Simulation summary

1. PdNiSi2 (P21/m): revPBE (remark: doubtful: it includes the strain energy of another functional's geometry) E_form -0.43 eV atom⁻¹
2. Li3Co2NiO6 (C2/m), +1.6% (001) biaxial strain, out-of-plane dimension fixed: PBEsol mean nearest-neighbour distance 1.944 Å, shortest Li–neighbor distance in the first coordination shell 2.022 Å, longest Li bond length in the first coordination shell 2.294 Å
3. ordered Ge0.25Si0.75O2 (Immm), +2.25% (001) biaxial strain, out-of-plane dimension fixed: HSE06@PBE computed minimum direct band gap 5.252 eV
4. zinc-blende Sn0.5Ge0.5: PBEsol volume 28.5 Å3/atom
5. zinc-blende ZnTe: PBE conduction-band effective mass 0.09 m_0 [experiment: electron mass 0.12 m_e (average weighted mass)]
6. IrCoNi2Si8 (P4mm): PBE electronic density of states near the Fermi level (within about 0.4 eV) 0.234 states/eV per atom
7. Be2Mn (P63/mmc): PBE computed VBM–CBM gap 0.00 eV
8. half-Heusler HfPtGe (F-43m): GLLB-SC computed VBM–CBM gap 1.37 eV
9. LaPt5 (P6/mmm): PBE volume 19.1 Å3/atom [experiment: volume 18.42 Å³/atom (diffraction)]
10. ZrTiVN3 (P3m1): PBEsol electronic density of states near the Fermi level (within about 0.2 eV) 0.493 states/eV per atom
11. Zr2CS MAX phase (P63/mmc), +2.4% (11-20) biaxial strain, out-of-plane dimension fixed: PW91 computed VBM–CBM gap 0.00 eV [experiment: unstrained Zr2CS (211 MAX phase, hexagonal, P63/mmc): band gap 0 eV (metallic, no gap)]
12. KYS2 (R-3m): LDA compression modulus 54 GPa